At the r2SCAN level, ordered W₀.₅Mo₀.₅O₃ (P3m1, No. 156) shows an energy of formation of -2.19 eV/atom.
According to r2SCAN, Zn7S3Se4 (Imm2) (-0.5% biaxial strain in the (001) plane) has a longest distance from Se to its first shell of neighbours of 2.445 Å and a strain normal to the (001) plane of 0.578 %.
At the SevenNet-0 (machine-learned potential) level, Cu₄Ag₃Ni (P2/m, No. 10) shows a lowest optical phonon at the zone centre (negative if imaginary) of -39.47 cm⁻¹.
At the LDA level, SnSSe (Ima2, No. 46) (57% unlike-species pairs, Ima2 ordering) shows an energy relative to the Ima2 order with 71% unlike pairs of -1.624 meV/atom.
At the HSE06 level, ordered Cd₀.₂₅Hg₀.₇₅S (P-43m, No. 215) (-1.5% biaxial strain parallel to (110)) shows a calculated band gap of 0.79 eV.
At the r²SCAN+rVV10 level, TaHfSeTe₃ (Pm, No. 6) (+2% biaxial strain parallel to (001)) shows a volume of 28.3 Å³/atom.
According to PET-MAD-S 1.6 (machine-learned potential), wolframite NbInO₄ (-1% biaxial strain parallel to (001)) has a volume of 11.9 Å³/atom. When unstrained NbInO4 (P2/c) is measured, the volume is 11.96 Å³/atom (diffraction).
According to r²SCAN+D3(BJ), CGa₄Cl₆O (R3m, No. 160) has a mean electron mass of 1.24 m_e.
According to HSE06, InFeMn (Pnma, No. 62) (remark: doubtful: it relaxed to a cell whose proportions differ from the given one's by over 8%) has a calculated band gap of 0.00 eV.
At the r2SCAN level, Co₄Fe₄SiGe₃ (Pm, No. 6) (remark: doubtful) shows a volume of 11.8 Å³/atom.
At the r2SCAN level, SrCu2SiS4 (I-42m) shows an energy of formation of -1.05 eV/atom.
At the LDA level, Mo₃ZrHf₂N₆ (P-62m, No. 189) shows an energy of formation of -1.34 eV/atom.
According to LDA, V₃S₂Te₄ (P3m1, No. 156) (in the ferromagnetic phase) (remark: doubtful: it includes the strain energy of another functional's geometry) has an energy of formation of -0.48 eV/atom.
At the HSE06 level, alpha-PbO2-type SnO₂ (Pbcn, No. 60) shows a mean electron mass of 0.21 m_e. When SnO2 (P42/mnm) is measured, the electron mass is 0.3 m_e (density-of-states).
According to r²SCAN+rVV10, Ni₃Pd₃Co₄ (P3m1, No. 156) has a density of states within about 0.2 eV of the Fermi level of 0.997 states/eV per atom, a spin polarisation near the Fermi level of -71.14 % and a largest spin moment on one atom of 2.125 μB.
At the PBEsol+U level, Sr3NiO4 (Pm-3m) (remark: not the ground state) shows a mean electron mass of 0.20 m_e.
At the HSE06 level, Sr2V2O5 (Pmmm) shows a largest spin moment on one atom of 1.455 μB.
At the LDA level, In₃Cs₃As₂ (R-3m, No. 166) (in the Cs₃Li₃As₂ lattice) shows a calculated band gap of 0.00 eV.
At the r2SCAN level, Co₈Fe₂WNb (P-4m2, No. 115) (remark: doubtful) shows a volume of 11.9 Å³/atom.
According to PBEsol, Mo₆HfP₄ (P-6m2, No. 187) (at 1.5 GPa) has a density of states within about 0.4 eV of the Fermi level of 0.659 states/eV per atom.
According to PET-OMat-S (machine-learned potential), Al₅Ga₂As₇ (R3m, No. 160) has an energy of formation of -0.44 eV/atom.
According to PET-OMat-S (machine-learned potential), Al₃Ni₃Si (R-3m, No. 166) (remark: without LO-TO splitting) has a top optical phonon of 415 cm-1.
At the PBEsol+SOC level, Al₂NiPtCo₄ (Cmmm, No. 65) shows a net moment of 0.68 μB/atom.
At the rVV10 level, PbH₃Cl (Cmc2₁, No. 36) shows a lowest optical phonon at the zone centre (negative if imaginary) of 23.61 cm⁻¹.
According to PBEsol, beta-FeB has a calculated band gap of 0.00 eV. As measured, it has a band gap of 0 eV (a metal, no gap).
At the SCAN level, TiSiO₄ (Cmmm, No. 65) shows a mean electron mass of 0.91 m_e.
According to r2SCAN, PdIrMnTi (P4₂/mmc, No. 131) has a bulk modulus of 194 GPa.
According to LDA, PtSnTiSe₆ (P3m1, No. 156) (+1% [1-100] uniaxial strain) has a volume of 22.0 Å³/atom.
According to r2SCAN, Sn3Pb3S2Te4 (Pm) has a calculated band gap of 0.25 eV.
At the HSE06 level, AlW₄Ti₅ (P4/mmm, No. 123) shows a volume of 15.9 Å³/atom.
At the OFR2 level, USi₃ (Pm-3m, No. 221) (+0.5% biaxial strain parallel to (001)) shows a density of states within about 0.2 eV of the Fermi level of 0.748 states/eV per atom, a mean Fermi velocity of 4.296 10⁵ m/s, an energy relative to the unstrained cell of 0.401 meV/atom and a mean in-plane stress, positive in tension of 1.353 GPa.
According to r2SCAN, Ni₇IrGe₄ (P-3m1, No. 164) has an energy of formation of -0.22 eV/atom.